First-principles data

We ran PBE on trigonal NbTaCN in #156 and found that its energy of formation is -0.7 eV per atom.
When tetragonal Ag₂ZnSnS₄ (silver zinc tin sulfide) in #121 ([110], [001] shear strain component = +5.4%) is calculated with PBE (remark: without LO-TO splitting), the top optical phonon is 316 cm⁻¹.
We ran PBE on GaB3P4 in Amm2 (Imm2 order) (remark: doubtful: it includes the strain energy of another functional's geometry) and found that its energy relative to the P-43m order is 8.855 meV/atom.
We ran PBEsol on tetragonal SnCs₂Br₄Cl₂ in #139 (remark: doubtful) and found that its hole mass (harmonic mean over directions) is 1.042 m_e.
As measured, ZrN (Fm-3m) has a volume of 11.99 Å³/atom (diffraction). We ran SCAN on rock-salt zirconium nitride in #225 and found that its volume is 12 Å³ per atom.
We ran LDA on rhombohedral CuSc₂O₄ in #160 (remark: doubtful: it includes the strain energy of another functional's geometry) and found that its energy of formation is -3.0 eV per atom.
We ran PBE on Ti2GaAl in Pmmm (+2% biaxial strain in the (001) plane) and found that its lattice constant a is 2.881 Å, its lattice constant b is 4.110 Å, its lattice constant c is 5.549 Å, its density is 4.863 g/cm³, its mean distance to the nearest neighbour is 2.773 Å and its shortest distance from Ga to its first shell of neighbours is 2.774 Å.
When rhombohedral Al₃GaO₆ in #146 is calculated with PBE, the hole mass (harmonic mean over directions) is 1.807 m_e.
When ZrTi3O8 in P-4m2 (-1.2% biaxial strain in the (001) plane) is calculated with rigid-ion Morse (force field), the energy relative to the unstrained cell is 3.857 meV/atom and the mean in-plane stress, positive in tension is -4.237 GPa.
When orthorhombic AlGa₃N₂As₂ in #35 ((001) in-plane biaxial strain of +2%, no out-of-plane cell relaxation) is calculated with PBE+D3, the density of states within about 0.2 eV of the Fermi level is 0.123 states/eV per atom, the energy relative to the unstrained cell is 8.214 meV/atom and the mean in-plane stress, positive in tension is 4.080 GPa.
We ran HSE06@PBE on orthorhombic Al₃P₂As in #21 and found that its theoretical band gap is 2.0 eV.
We ran PBEsol on a freestanding sheet of VSn₂Se₆ (+3% in-plane biaxial strain) and found that its density of states within about 0.2 eV of the Fermi level is 0.522 states/eV per atom, its spin polarisation near the Fermi level is 52.78 % and its largest spin moment on one atom is 0.911 μB.
When 2H-AuAlO2 in P63/mmc is calculated with PBE, the lowest optical phonon at the zone centre (negative if imaginary) is 57.29 cm⁻¹.
When cubic K₈SeO₃ in #221 is calculated with WC, the mean electron mass is 0.36 electron masses.
We ran PBEsol on a freestanding sheet of PbTe (lead telluride) and found that its lowest optical phonon at the zone centre (negative if imaginary) is 34.55 cm⁻¹.
When Hg2SeTe in P2 is calculated with PBEsol, the energy of formation is -0.1 eV per atom.
We ran rigid-ion Morse (force field) on Mg2ZnO3 in P-3m1 (+1% uniaxial strain along [0001]) and found that its energy relative to the unstrained cell is 0.804 meV/atom and its uniaxial stress, positive in tension is 2.765 GPa.
We ran PET-OMAD-S (machine-learned potential) on LiPtInGa in F-43m (on the lattice of LiPtAgGa) and found that its lowest optical phonon at the zone centre (negative if imaginary) is 144.8 cm⁻¹.
When rhombohedral BiAlO3 in R3c (-1% biaxial strain in the (0001) plane) is calculated with HSE06@PBE, the theoretical smallest direct gap is 4.064 eV.
When rhombohedral MoSTe in #160 is calculated with revPBE, the theoretical band gap is 0.4 eV.
We ran r2SCAN on trigonal Nb₂TaN₃ in #164 (at 10 gigapascals) and found that its volume is 10 Å³ per atom.
As measured, unstrained ZnS (zincblende, F-43m) has a band gap of 3.68 eV (300 K). We ran r2SCAN on sphalerite (zinc sulphide) (under uniaxial strain of -2.4% in the [110] direction) and found that its theoretical band gap is 2.7 eV.
Experimentally, unstrained CuGaO2 (Pna21) has a band gap of 1.47 eV (powder, diffuse reflectance absorption edge). When 2H-CuGaO2 in P63/mmc (+2% biaxial strain in the (0001) plane) is calculated with HSE06+D3(BJ)-ATM, the theoretical smallest direct gap is 3.353 eV.
We ran rev-vdW-DF2 on CrS2 in I-42d (remark: doubtful: the cells may be in different spin or electronic states, so their differences needn't come from the stated change) and found that its energy relative to the R-3m structure is 192.6 meV/atom.
In experiments on Cu2O (Pn-3m), the volume is 12.97 Å³/atom (diffraction). When cubic Cu₂O (copper(I) oxide) in #224 is calculated with PBE+D3, the volume is 13 Å³ per atom.
When tetragonal TiHfSr₂O₆ in #87 (+2% [110] uniaxial strain, lateral dimensions fixed) is calculated with MACE-MPA-0 (machine-learned potential), the energy relative to the unstrained cell is 4.407 meV/atom and the uniaxial stress, positive in tension is 5.240 GPa.
We ran LDA on cubic Pd₂MnSb in #225 (with the lattice vectors of MnCo₂Sb) and found that its density of states within about 0.2 eV of the Fermi level is 0.485 states/eV per atom, its mean Fermi velocity is 5.378 10⁵ m/s, its spin polarisation near the Fermi level is -17.74 % and its largest spin moment on one atom is 3.388 μB.
In the lab, unstrained Ga4Mn (Im-3m) shows a band gap of 0 eV (a metal, no gap). We ran PBE on cubic Ga₄Mn in #229 (under uniaxial strain of -2% in the [110] direction) and found that its theoretical band gap is 0.0 eV.
We ran PBEsol on rhombohedral NiPd in #166 and found that its net moment is 0.5 μB per atom.
We ran PBE on trigonal Sn₂TiHfO₈ in #156 and found that its lattice constant a is 6.230 Å, its lattice constant c is 10.20 Å, its density is 2.866 g/cm³, its mean distance to the nearest neighbour is 1.883 Å, its shortest distance from Hf to its first shell of neighbours is 1.924 Å and its longest distance from Hf to its first shell of neighbours is 1.942 Å.
When TaRuO4 in Pmn21 is calculated with LDA, the density of states within about 0.4 eV of the Fermi level is 0.413 states/eV per atom.
When trigonal NiAg₂O₂F in #164 is calculated with PBE+U, the largest spin moment on one atom is 1.610 μB.